First-principles data

r2SCAN meta-GGA run on TiCoRuAl (F-43m) finished: V/N = 12.9 Å³ per atom
r2SCAN meta-GGA run on β-V2H (C2/m, monoclinic) finished: heat of formation = -0.17 eV per atom
Boltzmann equation in the hybrid HSE06 run on MgAlPS (P3m1), temperature: 300 finished: HSE06-BTE ⟨κ_l⟩ at 300 K = 40.19 W m⁻¹ K⁻¹, lowest principal lattice thermal conductivity κ_lat at T = 300 K with the HSE06 hybrid functional = 31.0 W m⁻¹ K⁻¹, ratio of κ_L along the most conductive direction to that along the least conductive at 300 K (Boltzmann transport, HSE06) = 1.46, average fractional linewidth Γ/ω at T = 300 K from the HSE06 phonon BTE = 0.50 %, relative weight of the Wigner coherence term in κ_lat at 300 K (BTE with the HSE06 hybrid functional) = 0.14 %
r2SCAN meta-GGA run on orthorhombic Ba3 Sn1 Te1 (Pnma, orthorhombic) finished: V/N = 50.0 Å³ per atom
DFT (PBEsol) run on monoclinic C3 Nb2 Tc2 (C2/m, monoclinic) finished: modulus of elasticity in shear = 126 GPa, modulus of elasticity = 323 GPa
r2SCAN meta-GGA run on hexagonal In1 Rh1 Zr1 (P-62m, hexagonal) finished: modulus of elasticity in shear = 29 GPa, modulus of elasticity = 80 GPa
r2SCAN meta-GGA run on α-V2C finished: volumetric mass density = 5.84 g/cm^3, decomposition energy ΔE_d (compound minus competing phases) = 9 meV/atom, atomisation energy per atom = 6.22 eV per atom, total density of states (TDOS) at E_F = 0.46 per eV per atom; vs experimental value: V2C (Fe2N type, P63/mmc): density 5750 kg/m³
r2SCAN meta-GGA run on cubic Bi1 Sb1 Tl2 (Fm-3m, cubic) finished: current spin polarization (I_maj − I_min)/(I_maj + I_min) = 0.00 %, smallest principal plasma frequency = 7.99 eV, maximum plasma frequency over all directions = 7.99 eV, ρ × λ = 9.0 10⁻¹⁶ Ω m², resistivity–mean free path product along the most favorable axis = 9.0 10⁻¹⁶ Ω m², highest ρλ among the transport axes = 9.0 10⁻¹⁶ Ω m²
r²SCANh run on tetragonal C1 F6 Hf2 N2 (P4_2/mcm, tetragonal) finished: net magnetization = 0.00 Bohr magnetons per atom
r²SCAN+U with independent particles and r²SCAN+U's gap, where absorption reaches 1 per μm run on monoclinic Cu1 O1 (C2/c, monoclinic), gap: own, wavelength: 589, thickness: 30 (remark: by direct transitions alone, 0.32 eV above the indirect gap) finished: E(α = 1 μm⁻¹) = 1.81 eV
HSE06 hybrid DFT run on vaterite LuBO3 (C2/c, monoclinic), temperature: 300 finished: κ_L,c (300 K, BTE, HSE06) = 4.96 W m⁻¹ K⁻¹
optB86b-vdW run on In3Te4 (R-3m) finished: heat of formation = -0.21 eV per atom
Meep, on r²SCAN+rVV10 with the gap of HSE06 run on hexagonal Hg1 Se2 W1 (P-6m2, hexagonal) finished: dense-line contrast of the mask = 94.7 %, two-pitch best-focus delta of the mask = 7.2 nm
DFT (PBEsol) run on GeO2 (I41/amd) finished: V/N = 10.5 Å³ per atom; vs experimental value: GeO2 (P42/mnm): volume 9.20 Å³/atom (diffraction)
r²SCAN+rVV10 run on monoclinic O8 Pb1 Sn1 W2 (C2, monoclinic) finished: V/N = 14.7 Å³ per atom
r²SCAN+rVV10 run on rhombohedral Mg1 O3 Pd1 (R-3, rhombohedral) finished: heat of formation = -1.56 eV per atom
r2SCAN meta-GGA run on trigonal La8 Lu1 Na1 O26 Si6 (P3, trigonal) finished: V/N = 13.8 Å³ per atom
r²SCAN+rVV10 run on trigonal Al1 As2 K1 Zn1 (P3m1, trigonal) finished: volumetric mass density = 3.98 g/cm^3, decomposition energy ΔE_d (compound minus competing phases) = -17 meV/atom, atomisation energy per atom = 3.11 eV per atom
AMSET (r²SCAN's bands fitted to HSE06's, with spin-orbit coupling) run on trigonal Ba1 Mg2 Sb2 (P-3m1, trigonal), temperature: 300, bands: hse06, carriers: electrons, doping: 19 finished: electron mobility at 300 K (AMSET) = 79 cm² V⁻¹ s⁻¹, electron drift mobility along the second-best axis at T = 300 K from AMSET = 110 cm² V⁻¹ s⁻¹, POP share of the total electron scattering rate at 300 K (pure crystal) = 96 %, Fröhlich scattering rate for electrons in the pristine material at 300 K = 62.5 per ps, electron mobility at n = 10¹⁹ cm⁻³ and 300 K (AMSET) = 122 cm² V⁻¹ s⁻¹, electrical conductivity at an electron concentration of 10¹⁹ cm⁻³ and 300 K (AMSET) = 195 S/cm
r2SCAN meta-GGA run on trigonal F6 Mg1 Pd1 (P-31c, trigonal) finished: net magnetization = 0.00 Bohr magnetons per atom
HSE06 hybrid DFT run on SrCaPb2O6 (R3) finished: theoretical electronic band gap = 2.87 eV
Boltzmann equation in r²SCAN run on orthorhombic N2 O1 Si2 (Cmc2_1, orthorhombic), temperature: 300, grain: 20 finished: average κ_L at 300 K (BTE, r2SCAN) = 88.81 W m⁻¹ K⁻¹, smallest eigenvalue of the κ_L tensor at 300 K (r2SCAN-BTE) = 73.01 W m⁻¹ K⁻¹, r2SCAN Boltzmann-transport lattice thermal conductivity anisotropy (highest/lowest direction) at 300 K = 1.35, r2SCAN BTE mode-averaged phonon linewidth normalized by frequency at 300 K = 0.35 %, off-diagonal share of the lattice thermal conductivity at 300 K from r2SCAN Boltzmann transport = 0.23 %, average lattice thermal conductivity at 300 K for a grain size of 20 nm (r2SCAN) = 15.3 W m⁻¹ K⁻¹
r2SCAN meta-GGA run on CaN2 (I4/mmm) finished: compression modulus = 87 GPa; vs experimental value: bulk modulus 89 GPa (298 K, synchrotron powder XRD in a diamond-anvil cell)
r2SCAN meta-GGA run on monoclinic Fe1 P6 Pd1 (C2/m, monoclinic) finished: heat of formation = -0.38 eV per atom